Calculated properties

Q: What does DFT-LDA give for the point defect Au_Al in 2H-silver aluminium oxide (substituted fraction x = 1/8)?
A: The calculated widest gap near the Fermi level is 0.358 eV and the calculated gap between filled and empty levels is 0.000 eV.
Experimentally, undoped AgAlO2 (β, cristobalite type) has a band gap of 2.83 eV.

Task: estimate the r2SCAN+rVV10 result for Zn₂CdSSe₂ (space group I4̄m2).
Answer: calculated widest gap near the Fermi level 1.562 eV and calculated gap between filled and empty levels 1.562 eV

Q: What does M11-L give for Ir substituting for Rh in CaAgRhH6 (space group F-43m) (1 in 4)?
A: The calculated widest gap near the Fermi level is 3.066 eV and the calculated gap between filled and empty levels is 3.066 eV.

Q: What does HSE06 hybrid DFT give for Br substituting for F (next to 1 Mg and 2 Mn) in MgMnF4 (space group P21/c) (1 in 24)?
A: The calculated widest gap near the Fermi level is 5.244 eV, the calculated gap between filled and empty levels is 5.244 eV, the net spin moment of the cell is 0.000 μB and the largest spin moment on one atom is 4.489 μB.

Q: What does optB88-vdW give for a neutral Se-on-S antisite (site 2 of 2) in Pb8S4Se3Te (space group P-1) (32-atom cell)?
A: The calculated widest gap near the Fermi level is 0.540 eV and the calculated gap between filled and empty levels is 0.540 eV.

Q: What does DFT (PBEsol) give for a neutral Pd vacancy in PdZnF4 (space group I-4) (24-atom cell)?
A: The calculated widest gap near the Fermi level is 1.412 eV and the calculated gap between filled and empty levels is 0.000 eV.

Q: What does HSE06 hybrid DFT give for W₂InScO₈ (space group P3̄m1)?
A: The calculated widest gap near the Fermi level is 4.859 eV and the calculated gap between filled and empty levels is 4.859 eV.

Q: What does CAM-B3LYP give for Te substituting for Sc in zircon-type ScVO4 (space group I41/amd) (1 in 8)?
A: The calculated widest gap near the Fermi level is 5.883 eV, the calculated gap between filled and empty levels is 5.883 eV, the net spin moment of the cell is 1 μB and the largest spin moment on one atom is 0.738 μB.
In experiments on undoped ScVO4 (I41/amd), the optical gap is 3.49 eV (77 K, lowest band of the luminescence excitation spectrum).

Task: estimate the HSE06 hybrid DFT result for the point defect Ru_Y in rock-salt yttrium(III) nitride (with 12.5% ruthenium) (remark: doubtful: the run may have ended in a false, metastable or unconverged electronic or spin state).
Answer: calculated widest gap near the Fermi level 1.546 eV and calculated gap between filled and empty levels 0.000 eV
In the lab, undoped YN (Fm-3m) shows a band gap of 1.5 eV.

Q: What does HSE06 hybrid DFT give for the point defect As_P (next to 3 B and 1 Ga) in GaB₂P₂Sb (space group P3m1) (substituted fraction x = 1/8)?
A: The calculated widest gap near the Fermi level is 0.924 eV and the calculated gap between filled and empty levels is 0.924 eV.

Q: What does HSE06 hybrid DFT give for the point defect H_O (next to 2 Sc and 1 Ta) in wolframite-type scandium orthotantalate (substituted fraction x = 1/16)?
A: The calculated widest gap near the Fermi level is 3.897 eV, the calculated gap between filled and empty levels is 1.577 eV and the net spin moment of the cell is 1 μB.

Task: estimate the HSE06 hybrid DFT result for the point defect Ag_Ga in rock-salt gallium mononitride (substituted fraction x = 1/16).
Answer: calculated widest gap near the Fermi level 0.632 eV, calculated gap between filled and empty levels 0.632 eV, net spin moment of the cell 2 μB and largest spin moment on one atom 0.581 μB
When undoped GaN (P63mc) is measured, the band gap is 3.3 eV (0 K, direct).

Q: What does r2SCANh give for AgBC4N4 (space group P-43m)?
A: The calculated widest gap near the Fermi level is 5.611 eV and the calculated gap between filled and empty levels is 5.611 eV.

Task: estimate the v2-sregTM result for the neutral point defect Csᵢ in caesium tetraiodomercurate (space group P2₁) (28 atoms per supercell).
Answer: calculated widest gap near the Fermi level 1.569 eV and calculated gap between filled and empty levels 0.133 eV

Q: What does HSE06 hybrid DFT give for Se substituting for O (site 2 of 4) in SrBi2O4 (space group C2/m) (1 in 16)?
A: The calculated widest gap near the Fermi level is 3.395 eV and the calculated gap between filled and empty levels is 3.395 eV.

Q: What does DFT (PBEsol) give for Sc₇NaC₆ (space group P1) (middle dopant pair)?
A: The calculated widest gap near the Fermi level is 0.292 eV and the calculated gap between filled and empty levels is 0.000 eV.

Q: What does r2SCAN meta-GGA give for Cl substituting for O (next to 3 V) in CaV2O5 (space group P21/m) (1 in 20) (remark: doubtful)?
A: The calculated widest gap near the Fermi level is 0.436 eV.

Task: estimate the DFT (PBEsol) result for Fe substituting for Zn in ZnTe (space group P6422) (1 in 12) (remark: doubtful: the moment doesn't fit the electron count, so bands are partly filled on this k-mesh).
Answer: calculated widest gap near the Fermi level 0.202 eV and calculated gap between filled and empty levels 0.000 eV
When undoped ZnTe (cubic, F-43m) is measured, the band gap is 2.2 eV (298 K).

Q: What does HSE06 hybrid DFT give for RaB2SnO6 (space group R-3)?
A: The calculated widest gap near the Fermi level is 5.496 eV and the calculated gap between filled and empty levels is 5.496 eV.

Q: What does HSE06 hybrid DFT give for Ga substituting for Zn (site 1 of 2) in MgBeZn2Te4 (space group P3m1) (1 in 8) (remark: doubtful)?
A: The calculated widest gap near the Fermi level is 1.182 eV, the net spin moment of the cell is 0.500 μB and the largest spin moment on one atom is 0.126 μB.

Q: What does mBEEF give for the point defect In_Zr in ZrSnK₂Se₄ (space group P2/m) (substituted fraction x = 1/4)?
A: The calculated widest gap near the Fermi level is 0.263 eV and the calculated gap between filled and empty levels is 0.000 eV.

Q: What does r2SCAN0 give for the point defect Te_V in zircon-type lutetium vanadate (substituted fraction x = 1/8)?
A: The calculated widest gap near the Fermi level is 2.877 eV, the calculated gap between filled and empty levels is 2.812 eV, the net spin moment of the cell is 1 μB and the largest spin moment on one atom is 0.172 μB.
In experiments on undoped LuVO4 (I41/amd), the band gap is 3.8 eV (single crystal).

Q: What does r2SCAN meta-GGA give for MoW₂Te₆ (space group P6̄m2)?
A: The calculated widest gap near the Fermi level is 0.974 eV and the calculated gap between filled and empty levels is 0.974 eV.

Task: estimate the DFT (PBEsol) result for Ga₄P₃Sb (space group I4̄2m).
Answer: calculated widest gap near the Fermi level 0.823 eV and calculated gap between filled and empty levels 0.823 eV